Computed values

When a vanadium-on-molybdenum substitution in K₂MoO₄ (potassium molybdenum oxide) (Fd3̄m) (12.5% V-doped) is calculated with r²SCAN, the a is 9.917 Å, the avg. dopant–NN distance (4 neighbors) is 1.721 Å and the ΔV_atom/V_atom is -0.372 %. When ordered W₀.₂₅Mo₀.₇₅S₁.₅Se₀.₅ (P3m1) is calculated with PBE+D3(BJ), the a is 3.180 Å and the cell length c is 24.52 Å. We ran PBE on a gallium-on-aluminum substitution in VAl intermetallic (P4/mmm) (12.5% Ga-doped) and found that its a is 2.671 Å, its cell length c is 4.017 Å, its avg. dopant–NN distance (12 neighbors) is 2.736 Å and its ΔV_atom/V_atom is -0.198 %. We ran PBEsol on HfMoN2 (P-6m2) and found that its a is 2.975 Å and its cell length c is 5.503 Å. When orthorhombic InS is calculated with PBEsol, the a is 4.369 Å, the unit-cell parameter b is 10.66 Å and the cell length c is 3.941 Å. In the lab, it shows a = 4.451, b = 10.65, c = 3.946 Å (orthorhombic, single crystal, 275 K, single-crystal X-ray diffraction, on the paper's own axes). We ran PBEsol on a bismuth-on-tellurium substitution in Mg₃CTe (Pm3̄m) (1 of 8 replaced) and found that its a is 4.463 Å, its avg. dopant–NN distance (12 neighbors) is 3.130 Å and its ΔV_atom/V_atom is 0.191 %. We ran r²SCAN on InAl₂BP₄ (P3m1) and found that its a is 3.774 Å, its cell length c is 12.68 Å, its ρ_calc is 3.223 g/cm^3, its mean distance to the closest neighbouring atom is 2.254 Å and its shortest interatomic distance is 1.987 Å. When a nickel-on-palladium substitution (site 2 of 3) in Y₃Pd₄ intermetallic (R3̄) (1 of 16 replaced) is calculated with r²SCAN, the a is 13.20 Å, the cell length c is 5.694 Å, the avg. dopant–NN distance (8 neighbors) is 2.880 Å and the ΔV_atom/V_atom is -0.562 %. When Li substituting for Zn in Cd2ZnTe3 (P3m1) (1 in 4) is calculated with PBEsol, the a is 4.482 Å, the avg. dopant–NN distance (4 neighbors) is 2.699 Å and the ΔV_atom/V_atom is -0.060 %. We ran PBEsol on ordered PtGe₀.₅Si₀.₅ (P2₁/m) and found that its a is 5.650 Å, its unit-cell parameter b is 3.640 Å, its cell length c is 6.031 Å, its ρ_calc is 13.14 g/cm^3, its mean distance to the closest neighbouring atom is 2.439 Å and its β (conventional cell) is 90.32 degrees. When ordered Si₀.₅Ge₀.₅ (C2/m) is calculated with PBEsol, the a is 6.782 Å, the unit-cell parameter b is 3.923 Å, the cell length c is 12.98 Å, the ρ_calc is 3.935 g/cm^3, the mean distance to the closest neighbouring atom is 2.384 Å and the mean nearest-neighbour (NN) distance of germanium for a coordination number of 4 is 2.406 Å. We ran PBE on a hafnium-on-niobium substitution in ordered Ta₀.₅Nb₀.₅C (P6̄m2) (11.1% Hf-doped) and found that its a is 3.062 Å, its cell length c is 5.756 Å, its avg. dopant–NN distance (6 neighbors) is 2.338 Å and its ΔV_atom/V_atom is 0.770 %. When Ge₂Sb₂Te₅ (Cm) is calculated with PBE, the a is 13.75 Å, the unit-cell parameter b is 5.997 Å, the cell length c is 9.744 Å, the ρ_calc is 5.827 g/cm^3, the mean distance to the closest neighbouring atom is 2.862 Å and the mean nearest-neighbour (NN) distance of antimony for a coordination number of 6 is 3.111 Å. Experiment gives Ge2Sb2Te5 (trigonal, P-3m1) a density of 6.441 g/cm³ (X-ray density). We ran PBEsol on Li₉Al₄ intermetallic (P1̄) and found that its a is 4.437 Å, its unit-cell parameter b is 5.341 Å, its cell length c is 9.538 Å, its ρ_calc is 1.334 g/cm^3, its mean distance to the closest neighbouring atom is 2.683 Å and its shortest interatomic distance is 2.675 Å. When a zinc-on-silver substitution (next to 4 Br and 2 Cl) in ordered AgBr₀.₇₅Cl₀.₂₅ (Pm3̄m) (1 of 16 replaced) is calculated with PBE, the a is 5.812 Å, the avg. dopant–NN distance (6 neighbors) is 2.648 Å and the ΔV_atom/V_atom is 1.371 %. When ordered FeCo₂In₀.₅Al₀.₅ (R3̄m) is calculated with PBEsol, the a is 4.061 Å and the cell length c is 20.08 Å. When a tantalum-on-hafnium substitution in WHfSTe₃ (P3m1) (1 of 4 replaced) is calculated with rev-vdW-DF2, the a is 3.575 Å, the avg. dopant–NN distance (3 neighbors) is 2.515 Å and the ΔV_atom/V_atom is -1.449 %. We ran PBEsol on an iron-on-cobalt substitution in MnCoTe (manganese cobalt telluride) (F4̄3m) (1 of 8 replaced) and found that its a is 5.766 Å, its avg. dopant–NN distance (8 neighbors) is 2.495 Å and its ΔV_atom/V_atom is -0.172 %. When a silver-on-platinum substitution (next to 8 Fe, 2 Ni and 2 Pt) in Fe₄CoPt₂Ni intermetallic (Cm) (25% Ag-doped) is calculated with PBEsol, the a is 8.138 Å, the unit-cell parameter b is 3.693 Å, the cell length c is 7.267 Å, the avg. dopant–NN distance (12 neighbors) is 2.640 Å and the ΔV_atom/V_atom is 0.463 %. When Mg₂CdZn₃S₆ (magnesium cadmium zinc sulfide) (P3m1) is calculated with PBE, the a is 3.962 Å and the cell length c is 19.52 Å. When a silicon-on-arsenic substitution in InGaNAs (Pmm2) (12.5% Si-doped, at a (100) biaxial strain of -2% (ordered structure's axes)) is calculated with PBEsol, the a is 3.551 Å, the unit-cell parameter b is 3.776 Å, the cell length c is 5.344 Å, the avg. dopant–NN distance (4 neighbors) is 2.458 Å and the ΔV_atom/V_atom is -2.033 %. We ran PBE on a tantalum-on-hafnium substitution (site 1 of 2) in D024 HfPd₃ (8.33% Ta-doped) and found that its a is 5.650 Å, its cell length c is 9.297 Å, its avg. dopant–NN distance (12 neighbors) is 2.804 Å and its ΔV_atom/V_atom is -0.248 %. We ran PBEsol on B substituting for Ge in CaGeN2 (I-42d) (1 in 8) and found that its a is 5.326 Å, its cell length c is 7.150 Å, its avg. dopant–NN distance (4 neighbors) is 1.612 Å and its ΔV_atom/V_atom is -2.547 %. We ran PBEsol on As substituting for N in NbW2CN2 (P-6m2) (1 in 8) and found that its a is 2.945 Å, its cell length c is 8.669 Å, its avg. dopant–NN distance (6 neighbors) is 2.371 Å and its ΔV_atom/V_atom is 5.163 %.